With PBE, we obtain for a (10-10)-oriented surface of ThTc2 (P6_3/mmc, No. 194) a work function of 3.01 eV.
With PBE, we obtain for a (101)-oriented surface of MgCuGe (P4/nmm, No. 129) a work function of 3.59 eV.
With PBE, we obtain for the (111) surface of Pt2Al (Fm-3m) a work function of 5.19 eV.
Calculations on a (001)-oriented surface of ordered Ba0.5Ca0.5MgSi (P4/nmm, No. 129) with PBE yield a work function of 1.62 eV.
Calculations on a (0001)-oriented surface of Ni6Co3S8 (R-3m, No. 166) (no spin) with PBE yield a work function of 5.32 eV.
With r²SCAN, we obtain for a (010)-oriented surface of BaSn (Cmcm, No. 63) a work function of 1.74 eV.
Calculations on a (101)-oriented surface of YPd2Si2 (I4/mmm, No. 139) with r²SCAN yield a work function of 3.44 eV.
Calculations on the (010) surface of BaPr4Ni5 (Cmcm) (no spin) with r²SCAN yield a work function of 2.03 eV.
With r2SCAN+rVV10, we obtain for the (001) surface of WPt (Pmma) a work function of 5.29 eV.
Calculations on a (110)-oriented surface of IrBe (Pm-3m, No. 221) with r²SCAN yield a work function of 5.18 eV.
In experiments on BaCu (P63/mmc), the work function is 2.5 eV. With r²SCAN, we obtain for a (0001)-oriented surface of BaCu (P6_3/mmc, No. 194) a work function of 2.45 eV.
Calculations on a (001)-oriented surface of LiScBi (P4/nmm, No. 129) with r2SCAN+rVV10 yield a work function of 3.24 eV.